Computed values

We ran PBEsol on HfTi2Nb3C5N (space group Cm) and found that its density ρ is 8.051 g/cm³, its average nearest-neighbor distance ⟨d_NN⟩ is 2.164 angstrom, its cell length a is 13.56 angstrom, its b lattice parameter is 3.128 angstrom, its c-axis length is 6.265 angstrom and its interaxial angle β in the conventional cell is 103.2 deg.

Experimentally, VO2 (P21/c) has a work function of 4.81 eV. We ran PBEsol on a (100)-oriented rutile vanadium dioxide surface (4.5 Å film) and found that its work function Φ is 5.39 eV.

In experiments on bulk SiO2 (P42/mnm), the optical gap is 8.75 eV (single crystal, 290 K, optical absorption threshold). When a (110)-oriented beta-cristobalite silica surface (space group I-42d, tetragonal) (12.5 Å film) is calculated with PBE0@PBE, the calculated E_g^dir is 6.374 eV.

When C14 HfAl2 is calculated with r2SCAN+D3(BJ), the electronic DOS in a window of about ±0.4 eV centered on the Fermi energy is 0.309 states/eV per atom.